Simulation summary

orthorhombic AlGa2NP2 (Imm2), at a pressure of 5 GPa by HSE06@PBE → theoretical smallest direct gap 1.198 eV
monoclinic Li4SiGeO6 (Cm), -1.2% [001] uniaxial strain by HSE06@PBE → theoretical smallest direct gap 6.461 eV
AuAlSe2, sheet, +0.75% biaxial strain in its plane by PBE0@PBE → theoretical smallest direct gap 2.128 eV
orthorhombic Hf2SrBaO6 (Imm2), at a pressure of 5 GPa by HSE06+D3(BJ)-ATM → theoretical smallest direct gap 5.618 eV
rhombohedral In3GaZn2O8 (R-3m) by HSE06@PBE → theoretical smallest direct gap 3.006 eV
monoclinic Ga2CdMgSc2O8 (Pm) by HSE03 → theoretical smallest direct gap 3.920 eV
orthorhombic SnF2Br2 (Cmmm) by HSE06 → theoretical smallest direct gap 2.471 eV
rocksalt RbBr (Fm-3m) by r²SCAN → theoretical smallest direct gap 4.845 eV [lab value: band gap 7.5 eV (at an uncertain temperature)]